Computed values

## orthorhombic TaW₅ [Cmmm]
GGA-PBEsol results
formation energy: -0.07 eV per atom

## rhombohedral InAlN₂ [R3m], -0.8% biaxial strain parallel to (10-10)
GGA-PBEsol results
remark: without LO-TO splitting
highest phonon wavenumber at q = 0 (without LO–TO splitting): 730 cm-1

## rhombohedral GaMg₂Ge [R3m]
GGA-PBEsol results
minimum optical phonon frequency ω_min at the Γ point (imaginary modes negative): 95.37 cm-1

## tetragonal GaAl₂N₃ [I4/mmm]
r2SCANh results
calculated lowest direct bandgap: 5.082 eV
experiment: GaAl2N3 (alloy, P63mc): band gap 4.87 eV (film, optical transmittance and reflectance)

## AuS2Br [C2221]
RPA@r2SCAN results
formation energy: -0.09 eV per atom

## Cs2Li4PSb [Pmm2]
GGA-PBEsol results
remark: without LO-TO splitting
highest phonon wavenumber at q = 0 (without LO–TO splitting): 451 cm-1

## antiperovskite Mg₃NBi, 10 GPa
HSE06 hybrid DFT results
calculated E_gap: 1.57 eV

## tetragonal Zn₄SSe₃ [I-42m], +2% [001] uniaxial strain
r2SCAN meta-GGA results
minimum optical phonon frequency ω_min at the Γ point (imaginary modes negative): 75.69 cm-1
orientationally averaged electronic relative permittivity ε_r,∞: 6.168
n_∞ (orientational average): 2.484

## trigonal Sr₃Ti₂SnO₉ [P-3m1], -1.2% [11-20] uniaxial strain
DD-RSH-CAM results
calculated lowest direct bandgap: 5.676 eV

## Ag2HgGeTe4 [I-4]
MACE-MPA-0 (machine-learned potential) results
V/N: 33.7 Å³ per atom

## orthorhombic HfZrCN [Pmma]
r2SCAN meta-GGA results
formation energy: -1.39 eV per atom

## cubic ScPdNiIn [F-43m]
HSE06 hybrid DFT results
remark: without LO-TO splitting
highest phonon wavenumber at q = 0 (without LO–TO splitting): 222 cm-1